First-principles data

DFT (r2SCAN) run on rubidium chloride in R3m, No. 160 finished: average volume per atom = 36.1 Å³ per atom; vs observed: RbCl (Fm-3m): volume = 35.63 Å³/atom (diffraction)
PET-OMat-S (machine-learned potential) run on TiCo₂Mo in I4/mmm, No. 139, pressurized to 10 GPa finished: average volume per atom = 12.4 Å³ per atom
HSE06+D3 run on Li4H16PN3C4O12 in P1 finished: average volume per atom = 8.8 Å³ per atom
DFT-LDA run on Fe2Ga in P-3m1 finished: average volume per atom = 11.4 Å³ per atom
DFT (r2SCAN) run on AlB₃P₄ in R3m, No. 160 finished: average volume per atom = 13.7 Å³ per atom
SevenNet-l3i5 (machine-learned potential) run on ordered Mg₀.₂₅Zn₀.₇₅Se₀.₁₂₅S₀.₁₂₅Te₀.₇₅ in Cm, No. 8 finished: average volume per atom = 28.5 Å³ per atom
MACE-MPA-0 (machine-learned potential) run on CuMn₅Ge₂ in Amm2, No. 38, -1% uniaxial deformation along [010] finished: average volume per atom = 12.4 Å³ per atom
DFT (PBEsol) run on hexagonal InNi₃, +4.5% biaxial strain parallel to (0001) finished: average volume per atom = 13.2 Å³ per atom
Stillinger-Weber (force field) run on Zn₆S₅Se in P31m, No. 157 finished: average volume per atom = 20.5 Å³ per atom
PBEsol+D3(BJ)-ATM run on InPu in P4/mmm, No. 123 finished: average volume per atom = 22.2 Å³ per atom
PET-MAD-S 1.6 (machine-learned potential) run on ZnMg₅S₂Te₄ in P3m1, No. 156 finished: average volume per atom = 28.9 Å³ per atom
r2SCAN+D3(BJ) run on C₁₀H₁₀O₄S₂ in P1̄, No. 2, pressurized to 8 GPa finished: average volume per atom = 7.7 Å³ per atom; vs observed: C10H10O4S2 (P-1) at ambient pressure: volume = 10.29 Å³/atom (296 K, diffraction)
MACE-MPA-0 (machine-learned potential) run on ordered Ta₀.₅Nb₀.₅Pd₂ in Cmmm, No. 65, -1% biaxial strain parallel to (001) finished: average volume per atom = 16.1 Å³ per atom
hybrid DFT (HSE06) run on Ti3Sn in Cmcm, at 8 GPa finished: average volume per atom = 16.7 Å³ per atom
DFT (PBEsol) run on TaLu₂YO₇ in Cmcm, No. 63, +2.25% biaxial strain parallel to (001) finished: average volume per atom = 13.0 Å³ per atom
DFT (r2SCAN) run on ordered In₀.₂₅Ga₀.₇₅P₀.₇₅As₀.₂₅ in R3m, No. 160 finished: average volume per atom = 22.2 Å³ per atom